Computed values

formula, space group, system, functional, V/N [Å³/atom], experiment
CrCo2SbO6, "R3, #146", -, r²SCAN+U, 10.7, -
BeNaF3, "P213, #198", -, r2SCAN, 12.6, -
Fe4CuNa3O8, "P1, #1", -, r2SCAN, 12.8, -
MoPO4, Cmcm, -, HSE06, 11.7, -
CuS, "R3m, #160", -, PBE, 15.7, "CuS (P63/mmc): volume = 16.82 Å³/atom (55 K, diffraction)"
CsCl, "P63/mmc, #194", -, PBE, 54.1, CsCl (Pm-3m): volume = 35.04 Å³/atom (diffraction)
TiNiGe, P63mc, no spin, r2SCAN, 14.0, -
PtCa, "Pm-3m, #221", -, r2SCAN, 20.8, -
SrBaSiO4, "Cmc21, #36", -, r2SCAN, 15.5, -
CdBaGe, "Pnma, #62", -, PBE, 28.9, CdBaGe (P63/mmc): volume = 29.99 Å³/atom (diffraction)
Ga2Rh3RuLi2, "Pn-3m, #224", -, r2SCAN, 12.8, -
EuCN2, Pnnm, -, r²SCAN+rVV10, 15.4, -
Na5C4N3, "Imm2, #44", -, r2SCAN, 13.8, -
ZrTi4CoSb2, I4/mcm, -, r2SCAN, 18.2, -
LiGeN2, Pna21, -, r2SCAN, 11.6, -
IrFeMn4, "Amm2, #38", -, r2SCAN, 13.4, -
Ni2Sr6O9, "I4/m, #87", -, r²SCAN+U, 15.3, -
FeNdN2, "P3121, #152", -, r2SCAN, 14.3, -
BeLiP, "P4/nmm, #129", -, PBE, 13.0, volume = 13.15 Å³/atom (diffraction)
Fe5Li2S8, "P1, #1", -, r2SCAN, 20.4, -
MoCrKF7, "Cm, #8", -, r²SCAN+U, 13.7, -
NiTlCs2O4, "I-4, #82", -, r²SCAN+U, 19.8, -
WVC2, "P3m1, #156", -, r2SCAN, 9.7, -
CuI2Cl, Cm, -, r²SCAN+rVV10, 30.5, -
PdRhMn2, "I4/mmm, #139", -, r²SCAN+rVV10, 14.1, -
SnInNi6, "P-6m2, #187", -, r2SCAN, 12.6, -
PtBaTe, "P213, #198", -, r2SCAN, 30.5, -
ReZrB, "P-62m, #189", -, r2SCAN, 13.8, -
SnCuLi2, "F-43m, #216", -, PBE, 15.7, volume = 15.49 Å³/atom (diffraction)
SrCO3, R32, -, HSE06, 14.6, SrCO3 (Pnma): volume = 12.84 Å³/atom (diffraction)
2H-NbSe2, -, -, optB86b-vdW, 21.5, volume = 21.44 Å³/atom (diffraction)
CsKH2, P3m1, -, r²SCAN+rVV10, 31.0, -